At the PBE level, B2 MgY (Pm-3m) shows a volume of 27.4 Å^3/atom. When it is measured, the volume is 27.65 Å³/atom (diffraction).